{"formula": "Mn2ZnAs2", "sg": "P-3m1, #164", "xc": "DFT-PBE", "lattice parameter a [Å]": 3.971, "cell parameter along the c axis [Å]": 6.628, "expt.": "a = 4.099, c = 6.572 Å (diffraction)"}
{"formula": "LuNiSi3", "sg": "Cmmm, #65", "xc": "LAK", "lattice parameter a [Å]": 3.894, "lattice parameter b [Å]": 20.876, "cell parameter along the c axis [Å]": 3.903}
{"formula": "orthorhombic PtSi", "xc": "HSE06+D3", "lattice parameter a [Å]": 5.547, "lattice parameter b [Å]": 3.513, "cell parameter along the c axis [Å]": 5.891, "expt.": "a = 5.61, b = 3.6, c = 5.95 Å (powder, X-ray diffraction, on the paper's own axes)"}
{"formula": "CdCr2S4 thiospinel", "xc": "revTPSS", "lattice parameter a [Å]": 10.270, "expt.": "a = 10.243 Å (spinel)"}
{"formula": "B2 LuIr", "sg": "Pm-3m", "xc": "revPBE+D3", "lattice parameter a [Å]": 3.311, "expt.": "a = 3.33 Å (CsCl type)"}
{"formula": "YbVO4", "sg": "I41/amd, #141", "xc": "DFT-PBEsol", "lattice parameter a [Å]": 7.047, "cell parameter along the c axis [Å]": 6.200, "expt.": "a = 7.034, c = 6.243 Å (tetragonal)"}
{"formula": "α-Ti", "sg": "P63/mmc, #194", "xc": "DFT-HSE06", "lattice parameter a [Å]": 2.927, "cell parameter along the c axis [Å]": 4.632, "expt.": "a = 2.951, c = 4.685 Å (hexagonal)"}
{"formula": "B2 RhAl", "sg": "Pm-3m", "xc": "optB88-vdW", "lattice parameter a [Å]": 2.999, "expt.": "a = 2.99 Å (CsCl type)"}
{"formula": "α-BeCl2", "sg": "Ibam, #72", "xc": "revPBE+D3", "lattice parameter a [Å]": 5.110, "lattice parameter b [Å]": 9.760, "cell parameter along the c axis [Å]": 5.179, "expt.": "a = 5.285, b = 9.807, c = 5.227 Å (diffraction, on the paper's own axes)"}
{"formula": "Hf2Au", "sg": "I4/mmm, #139", "xc": "r²SCANh", "lattice parameter a [Å]": 3.228, "cell parameter along the c axis [Å]": 11.693, "expt.": "a = 3.231, c = 11.606 Å (C11b)"}
{"formula": "ThCr2Si2-type BaPd2As2", "xc": "r²SCAN0", "lattice parameter a [Å]": 4.498, "cell parameter along the c axis [Å]": 10.270, "expt.": "a = 4.486, c = 10.315 Å (high-temperature form, ThCr2Si2 type)"}
{"formula": "CsCl-type TlBr", "sg": "Pm-3m, #221", "xc": "r²SCAN+rVV10", "lattice parameter a [Å]": 3.946, "expt.": "a = 3.97 Å (CsCl type, 298 K)"}
{"formula": "cubic Li2S", "xc": "optB86b-vdW", "lattice parameter a [Å]": 5.679, "expt.": "a = 5.7 Å (fluorite)"}
{"formula": "CaAl4O7", "sg": "C2/c", "xc": "DFT-r2SCAN", "lattice parameter a [Å]": 12.855, "lattice parameter b [Å]": 8.876, "cell parameter along the c axis [Å]": 5.449, "lattice parameter β [°]": 106.51, "expt.": "a = 12.894, b = 8.89, c = 5.449 Å (powder, X-ray diffraction, on the paper's own axes)"}
{"formula": "MoF5", "sg": "C2/m", "xc": "SCAN", "lattice parameter a [Å]": 9.489, "lattice parameter b [Å]": 14.135, "cell parameter along the c axis [Å]": 5.107, "lattice parameter β [°]": 97.22, "expt.": "a = 9.65, b = 14.245, c = 5.31 Å (293 K, powder XRD, on the paper's own axes)"}
{"formula": "CsCl-type CsI", "sg": "Pm-3m, #221", "xc": "rVV10", "lattice parameter a [Å]": 4.545, "expt.": "a = 4.57 Å (CsCl type, 298 K)"}
{"formula": "α-Zn2SiO4", "xc": "HSEsol", "lattice parameter a [Å]": 13.867, "cell parameter along the c axis [Å]": 9.235, "expt.": "a = 13.96, c = 9.35 Å (S1_3 type)"}
{"formula": "KZn4(BO3)3", "sg": "P2/c, #13", "xc": "vdW-DF-cx", "lattice parameter a [Å]": 6.861, "lattice parameter b [Å]": 5.011, "cell parameter along the c axis [Å]": 12.484, "lattice parameter β [°]": 92.10}
{"formula": "pyrite-type RhSe2", "sg": "Pa-3, #205", "xc": "vdW-DF3-opt2", "lattice parameter a [Å]": 6.049, "expt.": "a = 5.982 Å (diffraction)"}
{"formula": "fluorite-type LaH2", "sg": "Fm-3m", "xc": "DFT-PBEsol", "lattice parameter a [Å]": 5.594, "expt.": "a = 5.663 Å (cubic, 0 K)"}
{"formula": "Ga2Sn2S5", "sg": "Pna21, #33", "xc": "RPBE", "lattice parameter a [Å]": 13.061, "lattice parameter b [Å]": 6.601, "cell parameter along the c axis [Å]": 11.295, "expt.": "a = 12.41, b = 6.22, c = 10.88 Å (diffraction, on the paper's own axes)"}
{"formula": "orthorhombic Ag2CrO4", "xc": "PBE0", "lattice parameter a [Å]": 10.231, "lattice parameter b [Å]": 6.991, "cell parameter along the c axis [Å]": 5.650, "expt.": "a = 10.063, b = 7.029, c = 5.54 Å (on the paper's own axes)"}
{"formula": "SiP2O7", "sg": "Pa-3", "xc": "vdW-DF2", "lattice parameter a [Å]": 7.761, "expt.": "a = 7.46 Å (cubic high-temperature form, X-ray powder diffraction)"}
{"formula": "orthorhombic perovskite NaOsO3", "xc": "B3LYP", "lattice parameter a [Å]": 5.415, "lattice parameter b [Å]": 7.619, "cell parameter along the c axis [Å]": 5.359, "expt.": "a = 5.383, b = 7.576, c = 5.324 Å (powder, X-ray diffraction at ambient conditions, on the paper's own axes)"}
{"formula": "α-KLuW2O8", "xc": "LAK", "lattice parameter a [Å]": 10.720, "lattice parameter b [Å]": 10.266, "cell parameter along the c axis [Å]": 7.601, "lattice parameter β [°]": 131.16, "expt.": "a = 10.576, b = 10.214, c = 7.487 Å (single crystal, single-crystal X-ray diffraction, on the paper's own axes)"}
{"formula": "Sc3CrO6", "sg": "R-3, #148", "xc": "DFT (LDA)", "lattice parameter a [Å]": 8.648, "cell parameter along the c axis [Å]": 10.030, "expt.": "a = 8.82, c = 10.22 Å"}
{"formula": "GdPd3", "sg": "Pm-3m, #221", "xc": "optB88-vdW", "lattice parameter a [Å]": 4.139, "expt.": "a = 4.085 Å (304 K, X-ray diffraction)"}
{"formula": "CdSiO3", "sg": "P21/c", "xc": "HSE06+D3", "lattice parameter a [Å]": 6.925, "lattice parameter b [Å]": 7.246, "cell parameter along the c axis [Å]": 14.996, "lattice parameter β [°]": 94.82, "expt.": "a = 6.946, b = 7.256, c = 15.07 Å (on the paper's own axes)"}
{"formula": "Re2C", "sg": "P63/mmc, #194", "xc": "revTPSS", "lattice parameter a [Å]": 2.833, "cell parameter along the c axis [Å]": 9.830, "expt.": "a = 2.842, c = 9.858 Å (powder XRD)"}
{"formula": "monoclinic LaVO4", "xc": "B3LYP", "lattice parameter a [Å]": 6.800, "lattice parameter b [Å]": 7.358, "cell parameter along the c axis [Å]": 8.487, "lattice parameter β [°]": 125.67, "expt.": "b = 7.281, c = 6.722 Å (monoclinic (monazite type), powder, P21/n setting, XRD reference data, on the paper's own axes)"}
{"formula": "D022 TiAl3", "xc": "optB88-vdW", "lattice parameter a [Å]": 3.840, "cell parameter along the c axis [Å]": 8.631, "expt.": "a = 3.846, c = 8.607 Å"}
{"formula": "TaMn2", "sg": "P63/mmc", "xc": "DFT (LDA)", "lattice parameter a [Å]": 4.706, "cell parameter along the c axis [Å]": 7.731, "expt.": "a = 4.86, c = 7.94 Å (MgZn2 type (C14))"}